Computed values

When Ta8C5 (R-3m) is calculated with GGA-PBE, the volumetric mass density is 14.55 g/cm³, the average distance from each atom to its closest neighbor is 2.190 Å, the a-axis lattice constant is 6.251 Å, the lattice constant c is 15.25 Å and the d_avg (Ta site to first-shell neighbours) is 2.196 Å.
When Ba2SrSn3O9 (P4/mmm) is calculated with GGA-PBEsol, the volumetric mass density is 6.923 g/cm³, the average distance from each atom to its closest neighbor is 2.213 Å, the a-axis lattice constant is 4.101 Å, the lattice constant c is 12.30 Å and the mean bond length between the Sn site and its 6 nearest neighbours is 2.050 Å.
When Ca2GaSi (Amm2) is calculated with GGA-PBEsol, the volumetric mass density is 3.036 g/cm³, the average distance from each atom to its closest neighbor is 2.804 Å, the a-axis lattice constant is 4.054 Å, the lattice parameter b is 4.390 Å, the lattice constant c is 10.94 Å and the mean bond length between the Si site and its 2 nearest neighbours is 2.515 Å.
When Ge2ZnO3 (C2/m) is calculated with r²SCAN, the volumetric mass density is 5.250 g/cm³, the average distance from each atom to its closest neighbor is 1.993 Å, the a-axis lattice constant is 8.750 Å, the lattice parameter b is 5.131 Å, the lattice constant c is 7.896 Å and the conventional-cell β is 112.6 deg.
We ran GGA-PBE on NaScSTe (P2/m) (Pm-ordered, unlike-pair fraction 67%) and found that its volumetric mass density is 4.094 g/cm³ and its average distance from each atom to its closest neighbor is 2.730 Å.
When SnReSe4 (P2/m) is calculated with rev-vdW-DF2, the volumetric mass density is 7.404 g/cm³, the average distance from each atom to its closest neighbor is 2.556 Å, the a-axis lattice constant is 5.575 Å, the lattice parameter b is 3.623 Å, the lattice constant c is 6.903 Å and the conventional-cell β is 92.96 deg.
We ran GGA-PBEsol on LaBi2 (Cmce) and found that its volumetric mass density is 9.701 g/cm³, its average distance from each atom to its closest neighbor is 3.193 Å, its a-axis lattice constant is 6.551 Å, its lattice parameter b is 6.451 Å, its lattice constant c is 18.04 Å and its mean bond length between the La site and its 9 nearest neighbours is 3.405 Å.
When 15R-ZnS (R3m) is calculated with r²SCAN, the volumetric mass density is 4.138 g/cm³, the average distance from each atom to its closest neighbor is 2.332 Å, the a-axis lattice constant is 3.808 Å, the lattice constant c is 46.72 Å and the smallest separation between any zinc atom and another atom is 2.332 Å. When it is measured, a = 3.82, c = 46.8 Å (15R, hexagonal axes). When ZnS (wurtzite, P63mc) is measured, the density is 4.1 g/cm³ (300 K).
When LaBi2AlO6 (Pmn21) is calculated with r²SCAN, the volumetric mass density is 7.287 g/cm³, the average distance from each atom to its closest neighbor is 1.976 Å, the a-axis lattice constant is 10.80 Å, the lattice parameter b is 5.315 Å, the lattice constant c is 5.399 Å and the mean bond length between the Bi site and its 6 nearest neighbours is 2.469 Å.
We ran GGA-PBEsol on rock-salt SnTe and found that its volumetric mass density is 6.621 g/cm³, its average distance from each atom to its closest neighbor is 3.138 Å, its a-axis lattice constant is 6.275 Å and its mean bond length between the Sn site and its 6 nearest neighbours is 3.138 Å. Experimentally, it has a density of 6.48 g/cm³ and a = 6.313 Å (fcc, 298 K).
When CrMoO6 (P4/mmm) is calculated with GGA-PBEsol, the volumetric mass density is 4.008 g/cm³, the average distance from each atom to its closest neighbor is 1.828 Å, the a-axis lattice constant is 3.707 Å, the lattice constant c is 7.354 Å and the mean bond length between the Cr site and its 6 nearest neighbours is 1.830 Å.
We ran r²SCAN on Pb3Si5 (C222) and found that its volumetric mass density is 7.128 g/cm³, its average distance from each atom to its closest neighbor is 2.631 Å, its a-axis lattice constant is 3.159 Å, its lattice parameter b is 6.669 Å, its lattice constant c is 16.85 Å and its d_avg (Si site to first-shell neighbours) is 2.422 Å.
When Zr3Mo3CN5 (P3m1) is calculated with GGA-PBE, the volumetric mass density is 7.944 g/cm³, the average distance from each atom to its closest neighbor is 2.206 Å, the a-axis lattice constant is 3.171 Å, the lattice constant c is 15.45 Å and the mean bond length between the Zr site and its 6 nearest neighbours is 2.271 Å.
We ran GGA-PBEsol on Ti2Nb3ZrN6 (P3m1) and found that its volumetric mass density is 7.401 g/cm³, its average distance from each atom to its closest neighbor is 2.157 Å, its a-axis lattice constant is 3.065 Å, its lattice constant c is 15.16 Å and its mean bond length between the Zr site and its 6 nearest neighbours is 2.232 Å.
When Ru2RhNi (Pmmm) is calculated with GGA-PBEsol, the volumetric mass density is 11.87 g/cm³, the average distance from each atom to its closest neighbor is 2.533 Å, the a-axis lattice constant is 2.629 Å, the lattice parameter b is 3.725 Å, the lattice constant c is 5.194 Å and the mean bond length between the Rh site and its 14 nearest neighbours is 2.792 Å.
When HfZr3C2N2 (Pmm2) is calculated with GGA-PBEsol, the volumetric mass density is 8.597 g/cm³, the average distance from each atom to its closest neighbor is 2.277 Å, the a-axis lattice constant is 3.255 Å, the lattice parameter b is 4.587 Å, the lattice constant c is 6.524 Å and the mean bond length between the Zr site and its 6 nearest neighbours is 2.309 Å.
We ran GGA-PBEsol on L12 NiPd3 and found that its volumetric mass density is 11.51 g/cm³, its average distance from each atom to its closest neighbor is 2.682 Å, its a-axis lattice constant is 3.792 Å and its mean bond length between the Pd site and its 12 nearest neighbours is 2.682 Å.
We ran GGA-PBEsol on baddeleyite-type HfO2 and found that its volumetric mass density is 10.32 g/cm³, its average distance from each atom to its closest neighbor is 2.065 Å, its a-axis lattice constant is 5.078 Å, its lattice parameter b is 5.157 Å, its lattice constant c is 5.246 Å and its conventional-cell β is 99.65 deg. In experiments on it, the density is 10.3 g/cm³ (monoclinic, powder) and a = 5.116, b = 5.172, c = 5.295 Å (on the paper's own axes).
When V2Te3 (R-3) is calculated with GGA-PBE, the volumetric mass density is 6.441 g/cm³, the average distance from each atom to its closest neighbor is 2.752 Å, the a-axis lattice constant is 6.849 Å, the lattice constant c is 18.45 Å and the mean bond length between the V site and its 6 nearest neighbours is 2.762 Å.
We ran GGA-PBEsol on Ni3Cd3AlAs (Pmm2) and found that its volumetric mass density is 8.342 g/cm³, its average distance from each atom to its closest neighbor is 2.578 Å, its a-axis lattice constant is 3.568 Å, its lattice parameter b is 8.297 Å, its lattice constant c is 4.136 Å and its d_avg (Ni site to first-shell neighbours) is 2.726 Å.
When SbBa3 (Fm-3m) is calculated with r²SCAN, the volumetric mass density is 5.410 g/cm³.
When PbGeCS (R3m) is calculated with rev-vdW-DF2, the volumetric mass density is 7.092 g/cm³, the average distance from each atom to its closest neighbor is 2.166 Å, the a-axis lattice constant is 3.243 Å, the lattice constant c is 24.98 Å and the d_avg (S site to first-shell neighbours) is 2.305 Å.
We ran r2SCAN+rVV10 on SnReTe4 (P3m1) and found that its volumetric mass density is 7.870 g/cm³, its average distance from each atom to its closest neighbor is 2.818 Å, its a-axis lattice constant is 3.974 Å, its lattice constant c is 12.58 Å and its mean bond length between the Re site and its 6 nearest neighbours is 2.719 Å.
When ordered AlSe0.5S0.5 (Pmn2_1) is calculated with GGA-PBEsol, the volumetric mass density is 2.828 g/cm³, the average distance from each atom to its closest neighbor is 2.367 Å, the a-axis lattice constant is 3.698 Å, the lattice parameter b is 9.390 Å, the lattice constant c is 5.580 Å and the mean bond length between the Al site and its 4 nearest neighbours is 2.424 Å.